DFT-PBEsol predicts that Zn3Y6Al2In [Immm] (remark: without LO-TO splitting) has a highest zone-center phonon of 260 cm⁻¹.
SevenNet-l3i5 (machine-learned potential) predicts that 15R-carborundum (uniaxially strained by -0.8% along [11-20]) (remark: without LO-TO splitting) has a highest zone-center phonon of 900 cm⁻¹. When unstrained SiC (15R, R3m) is measured, the highest zone-centre phonon is 965 cm⁻¹ (Raman).
DFT-PBEsol gives c-boron nitride (remark: without LO-TO splitting) a highest zone-center phonon of 1047 cm⁻¹. When it is measured, the highest zone-centre phonon is 1054 cm⁻¹.
Stillinger-Weber (force field) gives Cd4ZnSeTe4 [I-4m2] (-2.25% biaxial strain in the (001) plane) (remark: without LO-TO splitting) a highest zone-center phonon of 266 cm⁻¹.
BEEF-vdW predicts that Au2CdI4 [I-42m] (remark: without LO-TO splitting) has a highest zone-center phonon of 127 cm⁻¹.
HSEsol predicts that tetragonal cadmium platinum phosphide CdPt₅P [P4/mmm] (remark: without LO-TO splitting) has a highest zone-center phonon of 344 cm⁻¹.
DFT-r2SCAN predicts that tetragonal lead zinc selenide Pb₆ZnSe₇ [I4/mmm] (remark: without LO-TO splitting) has a highest zone-center phonon of 223 cm⁻¹.
DFT-r2SCAN predicts that trigonal gallium aluminum nitride GaAl₂N₃ [P3m1] (remark: without LO-TO splitting) has a highest zone-center phonon of 798 cm⁻¹.
DFT-PBEsol predicts that rhombohedral Ba₂CN₂O [R-3m] (remark: without LO-TO splitting) has a highest zone-center phonon of 2106 cm⁻¹.
DFT-PBEsol predicts that orthorhombic barium lead fluoride BaPb₂F₆ [Immm] (2.5 GPa) (remark: without LO-TO splitting) has a highest zone-center phonon of 325 cm⁻¹.
HSE06+D3 predicts that triclinic BrClN [P-1] (ε_biax = +2.4% in the (100) plane, all other strains zero) (remark: without LO-TO splitting) has a highest zone-center phonon of 2547 cm⁻¹.
DFT-r2SCAN predicts that hexagonal BaCF₂MgO₃ [P6₃/m] (remark: without LO-TO splitting) has a highest zone-center phonon of 1477 cm⁻¹.
MACE-MPA-0 (machine-learned potential) gives hexagonal copper silicide Cu₂Si [P-62m] (remark: without LO-TO splitting) a highest zone-center phonon of 322 cm⁻¹.
MACE-MPA-0 (machine-learned potential) gives tetragonal Y-Zn compound Y₂Zn [I4/mcm] (remark: without LO-TO splitting) a highest zone-center phonon of 145 cm⁻¹.
SevenNet-0 (machine-learned potential) gives orthorhombic tantalum rhodium boride TaRh₂B₄ [Immm] (uniaxially strained by +0.75% along [001]) (remark: doubtful: it relaxed to a cell whose proportions differ from the given one's by over 8%; without LO-TO splitting) a highest zone-center phonon of 611 cm⁻¹.
DFT-HSE06 gives cubic Pd-Sn compound PdSn₂ [Fm-3m] (uniaxially strained by -3% along [001]) (remark: without LO-TO splitting) a highest zone-center phonon of 145 cm⁻¹.
DFT-r2SCAN gives Hg6S5Se [R3m] (remark: without LO-TO splitting) a highest zone-center phonon of 279 cm⁻¹.
DFT-r2SCAN predicts that monoclinic Zr-Ag-In compound ZrAg₂In [P2/m] (remark: doubtful; without LO-TO splitting) has a highest zone-center phonon of 173 cm⁻¹.
SevenNet-l3i5+D3(BJ) (machine-learned potential) gives rhombohedral GaIn₄P₂Sb₃ [R3m] (under biaxial strain of -1% in the (0001) plane) (remark: without LO-TO splitting) a highest zone-center phonon of 361 cm⁻¹.
MACE-MPA-0 (machine-learned potential) gives tetragonal Ta-Mo-Pt compound TaMo₂Pt [P4₂/mmc] (remark: without LO-TO splitting) a highest zone-center phonon of 151 cm⁻¹.
SevenNet-0 (machine-learned potential) predicts that rhombohedral tungsten tantalum vanadium carbide WTa₂VC₃ [R3m] (remark: without LO-TO splitting) has a highest zone-center phonon of 612 cm⁻¹.
DFT-r2SCAN gives cubic rhodium bismuth selenide RhBiSe [P2₁3] (remark: without LO-TO splitting) a highest zone-center phonon of 220 cm⁻¹.
DFT-HSE06 gives cubic Lu-Nb-Al compound LuNbAl₄ [F-43m] (remark: without LO-TO splitting) a highest zone-center phonon of 490 cm⁻¹.
HISS predicts that rhombohedral magnesium lanthanum tin oxide MgLa₂SnO₆ [R-3] (uniaxially strained by +2.4% along [0001]) (remark: without LO-TO splitting) has a highest zone-center phonon of 713 cm⁻¹. When unstrained MgLa2SnO6 (P21/c) is measured, the highest zone-centre phonon is 668.6 cm⁻¹ (powder, Raman).